Simulation summary

formula; space group; case; method; remark; result; experimental value
MnPd2; Cmcm, No. 63; cell parameters taken from MnFe2; PBEsol+DMFT; -; "largest paramagnetic-state d-shell local moment at long times 2.326 Bohr magnetons; max. instantaneous d moment 2.854 Bohr magnetons"; -
C2H12Ga2N2; P2_1/c, No. 14; at a pressure of 8 GPa; r2SCAN+D3(BJ); -; cell volume per atom 7.0 A^3/atom; -
TaPt2Pd; Pmmn, No. 59; -; SevenNet-l3i5 (machine-learned potential); -; cell volume per atom 15.9 A^3/atom; -
Ga3Al5N8; P1, No. 1; P1 ordered phase, 58% dissimilar pairs; rev-vdW-DF2; -; calculated direct gap Eg,dir 3.333 eV; -
MgCd2Zn2O5; I-4m2, No. 119; under biaxial strain of +0.8% in the (001) plane; SCAN+rVV10; -; calculated direct gap Eg,dir 0.764 eV; -
CsPo; Pbam, No. 55; under biaxial strain of +1% in the (001) plane; HSE06 hybrid DFT; -; "calculated direct gap Eg,dir 1.384 eV; E(ε) − E(0) 0.374 meV per atom; mean biaxial stress (tension positive) 0.144 GPa"; -
BaCaAl4O8; Pm; -2.25% biaxial strain in the (100) plane; HSE06 hybrid DFT; -; "calculated direct gap Eg,dir 6.310 eV; optical transition energy (median) 14.16 eV; mean biaxial stress (tension positive) -6.957 GPa"; -
Ba2Cu2AsSbF2; P4mm; +2.4% biaxial strain in the (001) plane; r2SCAN meta-GGA; -; "unit-cell edge length a 4.430 angstrom; lattice constant c 8.951 angstrom; mass per unit volume 6.016 g/cm^3; average nearest-neighbour interatomic distance 2.585 angstrom; minimum distance from F to its nearest neighbors 2.653 angstrom; longest center-to-vertex distance in the F coordination polyhedron 2.666 angstrom"; -
Co4Ga; I4/m, No. 87; nonmagnetic calculation; GGA-PBEsol; -; cell volume per atom 10.5 A^3/atom; -
Ta4V6GeSi; P-3m1, No. 164; -; r2SCAN meta-GGA; -; "unit-cell edge length a 4.946 angstrom; lattice constant c 8.368 angstrom; mass per unit volume 10.58 g/cm^3; average nearest-neighbour interatomic distance 2.592 angstrom"; -
Ti3Ta2NbGe4; Amm2; -; GGA-PBEsol; -; calculated bandgap energy 0.00 eV; -
TiGe; P4/mmm, No. 123; -; SCAN; -; "N(E) within ~0.2 eV of EF 0.507 states/eV per atom; mean carrier speed at the Fermi energy 4.709 10⁵ m/s"; -
CaMnCl5; C2/c, No. 15; -; r2SCAN meta-GGA; -; average nearest-neighbor distance at the 6-coordinate Mn site 2.383 angstrom; -
SrLa2Te2F4; I4/mmm, No. 139; [001] axis strained by +2%, remaining dimensions unchanged; HSE06 hybrid DFT; -; calculated bandgap energy 1.42 eV; -
Pt7Cu; Fm-3m; at 10 GPa; GFN1-xTB (tight binding); -; cell volume per atom 16.0 A^3/atom; Pt7Cu (Fm-3m) at ambient pressure: volume 14.77 Å³/atom (diffraction)
Ba2ScRuO6; Fm-3m, No. 225; -; HSE06 hybrid DFT; not the ground state; total magnetic moment per atom 0.30 μB/atom; -
BaIrRh2In4; R-3m; +4.5% biaxial strain in the (11-20) plane; r2SCAN+SOC; -; N(E) within ~0.2 eV of EF 0.556 states/eV per atom; -
Ti2Co3NiSiGe3; P1; -2% uniaxial strain along [100]; HSE06 hybrid DFT; -; "N(E) within ~0.2 eV of EF 0.394 states/eV per atom; E(ε) − E(0) 4.565 meV per atom; axial stress under uniaxial loading (tensile positive) -5.765 GPa"; -
Mo3Te4; R-3; +0.8% biaxial strain in the (11-20) plane; r2SCAN meta-GGA; -; "lattice constant c 11.99 angstrom; mass per unit volume 7.107 g/cm^3; average nearest-neighbour interatomic distance 2.715 angstrom; minimum distance from Te to its nearest neighbors 2.739 angstrom; longest center-to-vertex distance in the Te coordination polyhedron 2.910 angstrom; (11-20) out-of-plane strain -0.822 %"; unstrained Mo3Te4 (R-3): a = 10.2, c = 11.65 Å
MnSbS2Br; C2/m, No. 12; under biaxial strain of -1% in the (001) plane; r2SCAN meta-GGA; -; total magnetic moment per atom 1.00 μB/atom; -
Na2CeN2; P-3m1; -; GGA-PBEsol; -; ΔHf -0.66 eV atom⁻¹; -
Ti3VRu2Si4; Amm2, No. 38; +3% uniaxial deformation along [010]; vdW-DF; -; total magnetic moment per atom 0.09 μB/atom; -
n = 3 Ruddlesden–Popper Sr4Ti3O10; -; at a pressure of 3 GPa; GGA-PBEsol; -; electron effective mass 0.58 mₑ; -
In3Ga2NSb4; Imm2, No. 44; -; PET-MAD-S 1.6 (machine-learned potential); without LO-TO splitting; highest optical phonon frequency at Γ 346 cm⁻¹; -
BaCaMo2O8; I-4, No. 82; -; GGA-PBEsol; -; "single-crystal elastic constant C33 96.09 GPa; single-crystal elastic constant C44 25.20 GPa; optical transition energy (median) 7.523 eV; isotropic Poisson ratio (VRH) 0.326; polycrystalline longitudinal elastic wave velocity vl 4.760 km/s; polycrystalline transverse sound velocity 2.420 km/s"; -
Ge5Si7C4; Pm, No. 6; -; MACE-MPA-0 (machine-learned potential); -; ΔHf 0.31 eV atom⁻¹; -
antiferrodistortive SrTiO3; -; under biaxial strain of +1.5% in the (110) plane; WC; -; calculated direct gap Eg,dir 1.798 eV; unstrained SrTiO3 (perovskite, I4/mcm): band gap 3.26 eV (single crystal, 3 K, optical absorption)
RhGe4; P3_121, No. 152; -; HSE06 hybrid DFT; -; cell volume per atom 17.3 A^3/atom; -
Li2MgY3S6; C2/m; -; HSE06 hybrid DFT; -; "N(E) within ~0.4 eV of EF 0.203 states/eV per atom; shear modulus (VRH average) 40.04 GPa; VRH Young's modulus 99.39 GPa; isotropic Poisson ratio (VRH) 0.241; polycrystalline longitudinal elastic wave velocity vl 5.796 km/s; polycrystalline transverse sound velocity 3.385 km/s"; -
NpIr2; Fd-3m, No. 227; -; DFT-LDA; -; "N(E) within ~0.2 eV of EF 2.373 states/eV per atom; spin polarisation in the vicinity of the Fermi level 59.34 %; largest local spin magnetic moment μ_spin 3.119 Bohr magnetons"; ordered moment 0.6 μB (cubic Laves phase (MgCu2 type), for Np, neutron diffraction or Mössbauer)
Ti3NbAl8; Cm; +2% uniaxial strain along [010], other dimensions held; MACE-MPA-0 (machine-learned potential); -; "E(ε) − E(0) 3.573 meV per atom; axial stress under uniaxial loading (tensile positive) 3.535 GPa"; -
KGaSe2; I-42d, No. 122; -; HSE06 hybrid DFT; -; "calculated direct gap Eg,dir 2.785 eV; directionally averaged hole effective mass (harmonic mean) 0.629 mₑ"; -